monoclinic VWTaTiC₂ (Pm, No. 6) (uniaxially strained by +0.75% along [100]) was studied in DFT-PBE, where its density of states within about 0.4 eV of the Fermi level equals 0.484 states/eV per atom, its energy relative to the unstrained cell equals 0.711 meV/atom and its uniaxial stress, positive in tension equals 2.747 GPa. rhombohedral Ge₂STe (R3m, No. 160) (+1% (101̄0) biaxial strain) was studied in DFT-PBEsol, where its volume equals 22.7 Å³ per atom. tetragonal In₂PAs (P4̄m2, No. 115) (uniaxially strained by +3% along [001]) was studied in DFT-HSE06, where its calculated band gap equals 0.79 eV. Within MACE-MPA-0 (machine-learned potential), monoclinic tungsten molybdenum aluminum nitride WMo₂AlN₄ (Cm, No. 8) (+2.25% (001) biaxial strain) is found to have a volume of 12.1 Å³ per atom. rhombohedral scandium indium gallium oxide Sc₂InGaO₆ (R3, No. 146) was studied in DFT-PBE, where its calculated smallest direct gap equals 3.499 eV. Within DFT-PBEsol, tetragonal lithium manganese cobalt phosphide Li₂MnCoP₂ (P4̄m2, No. 115) (+0.5% (001) biaxial strain) is found to have a density of states within about 0.2 eV of the Fermi level of 0.534 states/eV per atom, an energy relative to the unstrained cell of 0.390 meV/atom and a mean in-plane stress, positive in tension of 1.001 GPa. Within revTPSS, rock-salt TiN (Fm3̄m, No. 225) (+0.75% (001) biaxial strain) is found to have a volume of 9.7 Å³ per atom. When unstrained TiN (Fm-3m) is measured, the volume is 9.49 Å³/atom (diffraction). Within DFT-PBE, PdCd3 (Pm-3m) is found to have a volume of 19.1 Å³ per atom. rhombohedral ruthenium cobalt silicide RuCo₃Si₄ (R3, No. 146) (+4.5% biaxial strain parallel to (101̄0), zero out-of-plane strain) was studied in DFT-PBEsol, where its net moment equals 0.12 μB per atom. Within vdW-DF, CdI2-type FeBr2 (P-3m1) is found to have a net moment of 1.33 μB per atom. As measured, FeBr2 (P-3m1) has a saturation moment per atom of 1.416 μB (in a saturating field, 4.2 K, magnetization above the metamagnetic transition at 3.15 T). Within DFT-PBE, rutile-type SiO₂ (remark: doubtful: it includes the strain energy of another functional's geometry) is found to have an energy relative to the anatase structure of -47.18 meV/atom. cubic calcium fluoride CaF₂ (Fm3̄m, No. 225) was studied in DFT-PBE, where its volume equals 14.1 Å³ per atom. Experiment gives it a volume of 13.59 Å³/atom (diffraction).